Within r²SCAN+D3(BJ)-ATM, a neutral interstitial H atom (H_i) in NaPt3B [P6/mmm, hexagonal] (vs. pure elements, 30 atoms/cell) is found to have a formation energy of 0.16 eV.

the (11-20) CsLiS surface [P6_3/mmc, hexagonal] (8.5 Å thick) was studied in r2SCAN, where its calculated energy band gap equals 2.61 eV.

Within HSE03, the (110) MgO surface [Fm-3m, cubic] (4.5 Å thick) is found to have a calculated smallest valence-to-conduction band gap at the same k-point of 2.326 eV. In experiments on bulk MgO (Fm-3m), the band gap is 7.8 eV.

Within PBE+D3(BJ), a sheet of NaBiAsBr [R3m] (1 layer) is found to have an average nearest-neighbour interatomic distance of 2.726 Å, a height difference Δz between the highest and lowest atoms of 4.805 Å and a cell length a of 4.206 Å.

A 2D sheet of PbBrI [P3m1, trigonal] (number of layers: 2) was studied in rev-vdW-DF2 (remark: doubtful), where its CBM depth below vacuum equals 4.05 eV.

Within PBEsol, neutral antisite Rh on the Pt sublattice (Rh_Pt) in RhPtO4 [Cmmm, orthorhombic] (simulation box of 24 atoms) is found to have a density of electronic states g(E) within roughly 0.4 eV on either side of the Fermi level of 0.567 states/eV per atom.

Within PBEsol, LiBiO3 [R-3c, rhombohedral] is found to have an atomic volume of 12.0 Å³/atom.

the (110) AgPb surface [Pm-3m, cubic] (12.9 Å thick) was studied in r2SCAN, where its work function Φ equals 3.96 eV.

Within PBEsol, the neutral Cu self-interstitial (Cu_i) in delafossite ScCuO2 [R-3m, rhombohedral] (simulation box of 28 atoms) is found to have a greatest distance moved by any host atom of 0.403 Å.

Within LDA, a 2D sheet of In4Te3S (remark: doubtful) is found to have a CBM depth below vacuum of 3.82 eV.

Within PBEsol, the (010) Mg4ZnO5 surface [Immm, orthorhombic] (4.2 Å thick) is found to have a CBM depth below vacuum of 2.40 eV.

Within r2SCAN, the (11-20) surface of TiTaNbC3 [P3m1] (6.2 Å film) is found to have a work function Φ of 4.00 eV.

A (110) film of AlAs (about 8 Å thick, with P for the outermost As) was studied in PBEsol, where its calculated energy band gap equals 1.14 eV.

Within LDA, La-site Sr (Sr_La) in LaYO3 [P-3m1, trigonal] (1 out of 6) is found to have a calculated maximum bandgap in the neighbourhood of the Fermi energy of 3.757 eV and a calculated E_LUMO − E_HOMO of 0.000 eV.

the (11-20) NiHgAl4 surface [R-3m, rhombohedral] (8.3 Å thick) was studied in PBEsol, where its calculated energy band gap equals 0.00 eV.

Ru2NiPt3Al6 [Cm, monoclinic] was studied in PBEsol, where its atomic volume equals 13.4 Å³/atom.

A 2D sheet of Bi2Sb2S3Te3 [Cm, monoclinic] (number of layers: 2) was studied in LDA, where its CBM depth below vacuum equals 4.88 eV.

VW2Si4Ge2 [Cm, monoclinic] was studied in PBE, where its atomic volume equals 14.1 Å³/atom.

Ba4Pd8PN3Sb4 [I4mm] was studied in PBE (remark: doubtful: it includes the strain energy of another functional's geometry), where its mixing enthalpy with respect to P4mm BaPd2PSb and P4mm BaPd2NSb equals 27.92 meV/atom.

the (010) PdPTe surface [Cm, monoclinic] (9.1 Å thick) was studied in PBE, where its work function Φ equals 4.84 eV.

Within MACE-MPA-0 (machine-learned potential), a 2D sheet of 2H-TaS2 (number of layers: 1) (remark: doubtful: it includes the strain energy of another functional's geometry) is found to have a heat of formation of -1.05 eV/atom.

MgZnSi2N4 [Pc, monoclinic] was studied in PBEsol, where its atomic volume equals 10.5 Å³/atom.

Within PBEsol, the (11-20) Ga2Al3As3Sb2 surface [R3m, rhombohedral] (8.3 Å thick) is found to have an average nearest-neighbour interatomic distance of 2.508 Å, an extent of the slab's atomic coordinates along the surface normal of 7.332 Å and a minimum distance between any two atoms of 2.431 Å.

ScFeRh [Imma] was studied in LDA, where its density of electronic states g(E) within roughly 0.4 eV on either side of the Fermi level equals 0.918 states/eV per atom, its spin polarisation of the electronic states near the Fermi level equals -13.91 % and its maximum atom-resolved spin moment equals 2.063 Bohr magnetons.

Within PBEsol, a neutral vacant Pt site (Va_Pt) in L11 PtPd (in the palladium-rich limit, using a cell of 32 atoms) is found to have a formation energy of 1.51 eV.

Within PBEsol, InAlGa2As2Sb2 [Pm, monoclinic] is found to have a density of 5.181 g cm⁻³, an average nearest-neighbour interatomic distance of 2.531 Å, a cell length a of 6.951 Å, a cell length b of 4.240 Å, a lattice parameter c of 7.336 Å and a lattice angle β of the conventional cell of 90.02 degrees.

Within PET-OMat-S (machine-learned potential), Yb4Se3S [Pm-3m] is found to have an isotropic shear modulus μ (Hill approximation) of 29.34 GPa, an isotropic Young's modulus in the Voigt–Reuss–Hill (VRH) scheme of 79.26 GPa, a highest zone-center phonon frequency of the computed cell of 220.0 1/cm, a mixing enthalpy with respect to Fm-3m YbSe and Fm-3m YbS of 19.92 meV/atom, a Poisson's ratio (Voigt–Reuss–Hill average) of 0.351 and a polycrystalline longitudinal sound velocity of 3.739 km s⁻¹.

NiCu5 [C2/m, monoclinic] was studied in LDA (remark: doubtful: it includes the strain energy of another functional's geometry), where its heat of formation equals 0.05 eV/atom.

Within LDA, the (10-10) MgZnO2 surface [R-3m, rhombohedral] (3.5 Å thick) is found to have an ionization potential of 5.97 eV.

SbI3Cl7F [P1, triclinic] was studied in PBE+D3(BJ), where its harmonic mean of the directional hole effective masses equals 3.227 mₑ and its mixing enthalpy with respect to P-1 SbI3Cl8 and P-1 SbI3F8 equals -8.597 meV/atom.

Ti2SiGeO8 [Immm] was studied in PBEsol, where its conduction-band effective mass equals 0.66 mₑ.

Within PBE, the (100) GeSc2Se2Te2 surface [Imm2, orthorhombic] (8.5 Å thick) is found to have an E_surf of 0.20 J m⁻².